First-principles data

formula & symmetry & case & functional & result & measured \\
\hline
Sr$_{2}$TaHfO$_{6}$ & No. 123 & P = 5 GPa & DFT-PBEsol & calculated band gap 0.0 eV & - \\
Ta8C5 & R-3m & -1.5% uniaxial strain along [0001] & MACE-MPA-0 (machine-learned potential) & strain energy 3.012 meV per atom; applied uniaxial stress (σ > 0 for tension) -4.964 GPa & - \\
Heusler AuCuZn$_{2}$ & No. 225 & +2% strain along [111], no Poisson relaxation & DFT-PBE & mean distance to the closest neighbouring atom 2.672 Å; min. Au–1NN distance 2.681 Å; maximum first-shell bond length around gold 2.705 Å & - \\
TaNb2Ru9 & P4/mmm & -2.4% uniaxial strain along [110], other dimensions held & DFT (LDA) & electronic DOS in a window of about ±0.4 eV centered on the Fermi energy 1.086 states/eV per atom & - \\
InMnF$_{3}$ & No. 160 & - & DFT-PBE & electron band mass 0.44 mₑ & - \\
CSi$_{11}$ & No. 156 & - & MACE-MPA-0 (machine-learned potential) & cell volume per atom 19 Å3/atom & - \\
LuTaO$_{4}$ & No. 115 & - & SevenNet-0 (machine-learned potential) & lowest Γ-point phonon frequency excluding acoustic modes (imaginary reported as negative) -122.5 cm^-1 & - \\
hexagonal close-packed Ti & - & - & DFT-PBE & lowest Γ-point phonon frequency excluding acoustic modes (imaginary reported as negative) 132.6 cm^-1 & - \\
Co2Al5 & P63/mmc & - & EAM (force field) & cell volume per atom 13 Å3/atom & volume 13.67 Å³/atom (diffraction) \\
SnGeO4 & P-421m & - & DFT-r2SCAN & unit-cell parameter a 4.588 Å; c 6.100 Å; volumetric mass density 6.604 g cm⁻³; mean distance to the closest neighbouring atom 1.923 Å & - \\
FePdPtNi & No. 47 & - & PET-OMat-S (machine-learned potential) & ΔE$_{f}$ -0.1 eV/atom & - \\
YGaGe & No. 189 & - & PET-OMAD-S (machine-learned potential) & lowest Γ-point phonon frequency excluding acoustic modes (imaginary reported as negative) -56.55 cm^-1 & - \\
BiSbSe$_{3}$ & - & free-standing 2D crystal, both in-plane lattice constants changed by +2.4% & DFT-PBE & calculated min. direct gap 0.970 eV & - \\
ZrO$_{2}$ & No. 29 & - & SevenNet-0 (machine-learned potential) & cell volume per atom 12 Å3/atom & volume 11.28 Å³/atom (diffraction) \\
PtAuZn$_{2}$Ge$_{2}$ & No. 160 & - & DFT-PBEsol & unit-cell parameter a 4.218 Å; c 20.93 Å; volumetric mass density 10.32 g cm⁻³; mean distance to the closest neighbouring atom 2.557 Å & - \\
CaNi$_{4}$O$_{8}$ & No. 166 & biaxial ε$_{∥}$ = -3.6%, (0001) plane & DFT (LDA) & magnetic moment 0.1 μB/atom & - \\